Crystal & Space group & Case & Functional & Remark & Result & observed \\
\hline
tetragonal ZrOS & - & -1% uniaxial strain along [110] & PBE & - & volume per atom 13.8 A^3/atom & unstrained ZrOS (P213): volume 15.40 Å³/atom (diffraction) \\
MgPbS2 & Pmmn, orthorhombic & - & PBEsol & - & lattice constant a 3.840 Å; length of lattice vector b 5.691 Å; c-axis lattice parameter 7.958 Å; crystallographic density D_x 5.645 g cm⁻³; ⟨d_NN⟩ 2.657 Å; shortest center-to-vertex distance in the S coordination polyhedron 2.589 Å & - \\
InGaNSb & P3m1 & - & PBE & - & frequency of the lowest Γ-point optical mode (negative values denote imaginary frequencies) 54.88 cm⁻¹ & - \\
In2NP & P3m1 & - & PBEsol & - & frequency of the lowest Γ-point optical mode (negative values denote imaginary frequencies) 57.35 cm⁻¹ & - \\
SiO2 & P6222 & - & PET-OMAD-S (machine-learned potential) & - & volume per atom 13.9 A^3/atom & volume 13.23 Å³/atom (diffraction) \\
MgFe2O4 & Fd-3m & on the lattice of MnFe2O4 & LDA & - & net magnetization 1.37 μB/atom & unstrained MgFe2O4 (spinel, Fd-3m): saturation moment per atom 0.157 μB (0 K) \\
Sn2ZrTiO6 & Pmm2 & - & SevenNet-l3i5 (machine-learned potential) & - & ΔH_f -2.31 eV per atom & - \\
CrNiSb & P-62m, hexagonal & -0.5% biaxial strain in the (0001) plane & PBEsol & - & strain perpendicular to the (0001) plane 0.610 % & - \\
GeZrO4 & Cmmm, orthorhombic & -1% uniaxial strain along [010] & PBEsol & - & calculated band-gap energy 1.34 eV & - \\
CsCl-type ScAg & - & - & PET-OMat-S (machine-learned potential) & - & longitudinal sound velocity v_l (polycrystalline) 4.150 km/s; polycrystalline transverse sound velocity 1.918 km/s; Debye temperature from elastic constants 235.8 K & - \\
Li2Cr3TeO8 & R-3m, rhombohedral & - & mBJ & - & maximum site-projected spin moment 2.694 μB & - \\
PbSiC2 & P3m1, trigonal & on the lattice of SnSiC2 & revPBE & - & calculated band-gap energy 0.89 eV & - \\
WMo3S5Se3 & Pm & +3% uniaxial strain along [010] & PBE+D3(BJ) & - & volume per atom 18.6 A^3/atom & - \\
Nb2WVO8 & Cmm2, orthorhombic & -4.5% biaxial strain in the (001) plane, other dimensions held & LDA & - & near-Fermi-level density of states (DOS, window half-width ≈ 0.4 eV) 0.449 states/eV per atom; spin polarization ratio near the Fermi energy 13.62 %; maximum site-projected spin moment 1.359 μB & - \\
B1 LuS & - & -2% biaxial strain in the (110) plane & PBE+D3(BJ) & doubtful: the k-mesh, or the interpolation on it, may be too coarse & near-Fermi-level density of states (DOS, window half-width ≈ 0.2 eV) 0.384 states/eV per atom; avg. Fermi velocity v_F 9.679 10⁵ m/s & - \\
Mg3ZnO4 & P4/mmm, tetragonal & - & PET-OMAD-S+D3(BJ) (machine-learned potential) & - & ΔE (vs. Pmmm phase) 0.49 meV/atom & - \\
Fe3B & Cmcm, orthorhombic & - & PET-OMat-S (machine-learned potential) & - & ΔH_f -0.21 eV per atom & - \\
YAlTaNbO8 & P2, monoclinic & - & PBE & - & shortest center-to-vertex distance in the Y coordination polyhedron 2.176 Å; largest Y–ligand distance in the first coordination shell 2.317 Å & - \\
Ga6AlP3As4 & R3m, rhombohedral & - & SevenNet-l3i5 (machine-learned potential) & without LO-TO splitting & maximum zone-center phonon frequency (no LO-TO splitting) 351 cm⁻¹ & - \\
RuRhCo6 & Pmm2 & - & LDA & - & near-Fermi-level density of states (DOS, window half-width ≈ 0.2 eV) 1.137 states/eV per atom; spin polarization ratio near the Fermi energy -9.43 %; maximum site-projected spin moment 1.688 μB & - \\
AlGaN2 & R3m, rhombohedral & - & PBE & - & crystallographic density D_x 4.622 g cm⁻³; ⟨d_NN⟩ 1.918 Å; lattice constant a 3.164 Å; c-axis lattice parameter 15.50 Å; ⟨d⟩ from the Al site to its 4 NNs 1.916 Å & - \\
BBiO4 & I-4, tetragonal & - & HSE06@PBE & - & calculated band-gap energy 2.54 eV & - \\
Bi2Sb2Se3STe2 & Cm, monoclinic & - & PBE+D3(BJ) & - & average electron effective mass 0.13 m_0 & - \\
Fe8Co7Ni & P4/mmm & +1% biaxial strain in the (001) plane & PBE & - & strain perpendicular to the (001) plane -1.199 % & - \\
ZrSiC2 & P63mc, hexagonal & - & PBE+SOC & - & direction-averaged hole mass m_h (harmonic mean) 0.233 m_0 & - \\
MoPF & P-6m2, hexagonal & - & rev-vdW-DF2 & - & net magnetization 0.12 μB/atom & - \\
BiSb3Se4Te2 & Pm, monoclinic & -1.5% biaxial strain in the (001) plane & TPSS & - & direction-averaged hole mass m_h (harmonic mean) 0.131 m_0 & - \\
MgTiO3 & P4mm, tetragonal & at 5 GPa & LDA & - & lattice constant a 3.648 Å; c-axis lattice parameter 4.151 Å; crystallographic density D_x 3.611 g cm⁻³; ⟨d_NN⟩ 1.857 Å; shortest center-to-vertex distance in the Ti coordination polyhedron 1.724 Å; largest Ti–ligand distance in the first coordination shell 1.724 Å & MgTiO3 (geikielite, R-3) at ambient pressure: density 3.976 g/cm³ (single crystal, natural mineral, may contain a little Fe, specific gravity) \\
Sc3InAlN5 & R3m, rhombohedral & +1.2% biaxial strain in the (0001) plane & LDA & - & strain perpendicular to the (0001) plane -0.605 % & - \\
Ag2S & Cmcm, orthorhombic & - & PBEsol & - & volume per atom 19.4 A^3/atom & Ag2S (P21/c): volume 17.97 Å³/atom (diffraction) \\
Zr3Cu4Ge2 & P-62m, hexagonal & +1% uniaxial strain along [1-100] & PET-MAD-S 1.6 (machine-learned potential) & - & volume per atom 15.8 A^3/atom & - \\
Ti2NbNiSi8 & Pmm2, orthorhombic & - & PBE & - & near-Fermi-level density of states (DOS, window half-width ≈ 0.4 eV) 0.475 states/eV per atom & - \\